First-principles data

When Ge1 S2 in I-42d, tetragonal is calculated with DFT (r2SCAN), the average volume per atom is 24.2 A^3/atom. Experimentally, Ge1 S2 (I-42d) has a volume of 22.88 Å³/atom (diffraction).

When Cs1 O1 S2 V2 in P4/mmm, tetragonal is calculated with r2SCAN+rVV10, the average volume per atom is 19.5 A^3/atom.

When Br4 H4 N1 P1 in P-1, triclinic is calculated with r2SCAN+D4, the average volume per atom is 19.8 A^3/atom.

When Rb3NaI2 in P-3m1 is calculated with r2SCAN+rVV10, the average volume per atom is 55.7 A^3/atom.

When Co3 Li3 O12 Te2 in P-1, triclinic is calculated with r2SCAN+rVV10, the average volume per atom is 9.6 A^3/atom.

We ran r2SCAN+rVV10 on Bi1 Cs1 Rb2 in Fm-3m, cubic and found that its average volume per atom is 45.0 A^3/atom.

We ran DFT (r2SCAN) on Bi1 Ir1 Se1 in P2₁/c, monoclinic and found that its average volume per atom is 21.8 A^3/atom.

We ran DFT (r2SCAN) on Hg1 Te2 Zn1 in I-42d, tetragonal and found that its average volume per atom is 31.7 A^3/atom.

When Li2C12ICl in P3 is calculated with DFT (r2SCAN), the average volume per atom is 13.9 A^3/atom.

When MgIn2Po4 in Imma is calculated with r2SCAN+rVV10, the average volume per atom is 35.5 A^3/atom.

When Ba4ZrSnO8 in Cmmm is calculated with DFT (r2SCAN), the average volume per atom is 16.6 A^3/atom.

When Be2 Cl6 Li1 Rb1 in C2/c, monoclinic is calculated with DFT (PBE), the average volume per atom is 28.0 A^3/atom.

We ran DFT (r2SCAN) on As2 Fe1 K1 Ni1 in Pmma, orthorhombic and found that its average volume per atom is 20.9 A^3/atom.

When Li2GeF6 in P42/mnm is calculated with hybrid DFT (HSE06), the average volume per atom is 10.4 A^3/atom. In experiments on Li2GeF6 (P321), the volume is 10.48 Å³/atom (diffraction).

When inverse perovskite Sr₃SbN is calculated with r2SCAN+rVV10, the average volume per atom is 27.5 A^3/atom.

We ran DFT (r2SCAN) on RbLiMoO4 in R3c and found that its average volume per atom is 18.8 A^3/atom.

When Na1 P1 Zn1 in P6₃/mmc, hexagonal is calculated with r2SCAN+rVV10, the average volume per atom is 19.5 A^3/atom.

We ran r2SCAN+rVV10 on FeCl2 in P31m and found that its average volume per atom is 20.4 A^3/atom. As measured, FeCl2 (R-3m) has a volume of 21.91 Å³/atom (diffraction).

When O7 S1 Si2 in C2, monoclinic is calculated with hybrid DFT (HSE06), the average volume per atom is 15.0 A^3/atom.

We ran DFT (r2SCAN) on Mg5 Ni3 Sb1 in P1, triclinic and found that its average volume per atom is 16.8 A^3/atom.

When Al1 Li1 Si1 in F-43m, cubic is calculated with DFT (r2SCAN), the average volume per atom is 17.2 A^3/atom. When Al1 Li1 Si1 (F-43m) is measured, the volume is 17.38 Å³/atom (diffraction).

We ran DFT (r2SCAN) on cubic perovskite SrCrO₃ in Pm-3m, cubic and found that its average volume per atom is 11.1 A^3/atom.

We ran r2SCAN+rVV10 on Na1 O1 Rb1 in P4/nmm, tetragonal and found that its average volume per atom is 17.4 A^3/atom.

When Br4 Nb1 O4 Re1 in C2, monoclinic is calculated with r2SCAN+rVV10, the average volume per atom is 22.5 A^3/atom.

When Cs1 In1 O2 in R-3m, rhombohedral is calculated with r2SCANh, the average volume per atom is 16.8 A^3/atom.

When BaHo2NiO5 in Immm is calculated with hybrid DFT (HSE06), the average volume per atom is 13.4 A^3/atom. Experimentally, it has a volume of 13.66 Å³/atom (diffraction).

When chalcopyrite LiAlTe₂ is calculated with HSEsol, the average volume per atom is 29.2 A^3/atom.

When Mo1 Os3 in P6₃/mmc, hexagonal is calculated with DFT (r2SCAN), the average volume per atom is 14.4 A^3/atom.

We ran HSE06+D3 on Cu3 O8 Pd3 Tl2 in C2/c, monoclinic and found that its average volume per atom is 12.9 A^3/atom.

When Cl4 F2 Ir1 K1 in C2/c, monoclinic is calculated with DFT (r2SCAN), the average volume per atom is 25.7 A^3/atom.

When Cl1 N1 Th1 in P4/nmm, tetragonal is calculated with r2SCAN+D4, the average volume per atom is 19.3 A^3/atom.

When Co2 O4 V1 in Fd-3m, cubic is calculated with r2SCAN+rVV10, the average volume per atom is 10.1 A^3/atom.